Computed values

Q: What does r2SCAN meta-GGA give for double perovskite La₂MgMnO₆?
A: The volume is 11.7 Å³/atom.

Task: estimate the GGA-PBE result for hexagonal vanadium monosulfide (P6̄m2, no. 187).
Answer: volume 13.2 Å³/atom
Experiment gives VS (P63/mmc) a volume of 14.21 Å³/atom (diffraction).

Q: What does r2SCAN meta-GGA give for Mn3IrH (Pmm2)?
A: The volume is 11.8 Å³/atom.

Task: estimate the r2SCAN meta-GGA result for tetragonal Tl₂HgSnSe₄ (I4̄2m, no. 121).
Answer: volume 29.0 Å³/atom

Q: What does r²SCAN+U give for CsNiF4 (P4/mmm)?
A: The volume is 15.5 Å³/atom.

Task: estimate the HSE06 hybrid DFT result for trigonal Hf₂N₂S (P3̄m1, no. 164).
Answer: volume 14.2 Å³/atom

Q: What does r2SCAN meta-GGA give for cubic Ba₂MgCoO₆ (Fm3̄m, no. 225)?
A: The volume is 12.5 Å³/atom.

Q: What does r²SCAN+U give for orthorhombic MnGeF₈ (Imm2, no. 44)?
A: The volume is 11.2 Å³/atom.

Task: estimate the GGA-PBE result for tetragonal NbVO₄ (I4₁md, no. 109).
Answer: volume 11.1 Å³/atom

Q: What does r2SCAN meta-GGA give for wurtzite chromium nitride?
A: The volume is 10.8 Å³/atom.
Experiment gives CrN (Fm-3m) a volume of 8.92 Å³/atom (diffraction).

Q: What does r2SCAN meta-GGA give for AlCr2AsO8 (Imm2)?
A: The volume is 9.2 Å³/atom.

Q: What does r2SCAN meta-GGA give for orthorhombic Cs₂Mn₃Se₄ (Ibam, no. 72)?
A: The volume is 29.8 Å³/atom.

Q: What does r2SCAN meta-GGA give for hexagonal BaNpN₂ (P6₃/mmc, no. 194)?
A: The volume is 17.8 Å³/atom.

Q: What does r2SCAN meta-GGA give for La2Ni3Rh (R-3m)?
A: The volume is 16.8 Å³/atom.

Task: estimate the r²SCAN+rVV10 result for orthorhombic CsCuUSe₃ (Cmcm, no. 63).
Answer: volume 28.9 Å³/atom
Measurements on it find a volume of 29.22 Å³/atom (153 K, diffraction).

Task: estimate the GGA-PBE result for L12 ZrIr₃ (Pm3̄m, no. 221).
Answer: volume 15.7 Å³/atom
Measurements on it find a volume of 15.33 Å³/atom (diffraction).

Task: estimate the r2SCAN meta-GGA result for cubic NaIrSe₂ (Fd3̄m, no. 227).
Answer: volume 20.0 Å³/atom

Q: What does GGA-PBEsol give for hexagonal ordered PdIn₀.₅Ga₀.₅ (P6₃/mmc, no. 194)?
A: The volume is 16.8 Å³/atom.

Q: What does r2SCAN meta-GGA give for La2Co9Ni8 (R-3m)?
A: The volume is 12.9 Å³/atom.

Task: estimate the r2SCAN meta-GGA result for GdCo2Ni4Si4 (C2/m).
Answer: volume 12.2 Å³/atom

Q: What does GGA-PBE give for monoclinic NaSiBO₄ (Pc, no. 7)?
A: The volume is 11.1 Å³/atom.
In experiments on NaSiBO4 (P63), the volume is 10.25 Å³/atom (diffraction).

Q: What does r2SCAN meta-GGA give for hexagonal ThCuAl (P6̄2m, no. 189)?
A: The volume is 20.6 Å³/atom.

Task: estimate the GGA-PBE result for orthorhombic sodium hydroxide (Fddd, no. 70).
Answer: volume 12.2 Å³/atom
In the lab, NaOH (P21/m) shows a volume of 10.98 Å³/atom (diffraction).

Q: What does r2SCAN meta-GGA give for fluorite-type cobalt dihydride?
A: The volume is 5.6 Å³/atom.

Q: What does r2SCAN meta-GGA give for CuS2 (Pnma) (no spin)?
A: The volume is 18.9 Å³/atom.
In experiments on CuS2 (P21), the volume is 15.46 Å³/atom (293 K, diffraction).

Q: What does r2SCAN meta-GGA give for rhombohedral TlGdS₂ (R3̄m, no. 166)?
A: The volume is 26.8 Å³/atom.

Q: What does GGA-PBE give for orthorhombic La₂MoO₆ (Ccce, no. 68)?
A: The volume is 15.3 Å³/atom.
Experiment gives La2MoO6 (I-42m) a volume of 14.85 Å³/atom (diffraction).

Q: What does r2SCAN meta-GGA give for Sc4In2TeO12 (P1)?
A: The volume is 11.7 Å³/atom.

Task: estimate the r2SCAN meta-GGA result for hexagonal Gd₂CI (P6₃/mmc, no. 194).
Answer: volume 23.6 Å³/atom

Task: estimate the r2SCAN meta-GGA result for RbTiH4 (P4/mmm).
Answer: volume 14.5 Å³/atom

Q: What does r²SCAN+rVV10 give for rhombohedral Cs₃Mo₂Cl₉ (R3m, no. 160)?
A: The volume is 28.4 Å³/atom.
Experiment gives Cs3Mo2Cl9 (P63/mmc) a volume of 29.07 Å³/atom (diffraction).

Task: estimate the r²SCAN+rVV10 result for hexagonal thallium indium disulfide (P6̄m2, no. 187).
Answer: volume 23.5 Å³/atom
When TlInS2 (P63/mmc) is measured, the volume is 23.63 Å³/atom (diffraction).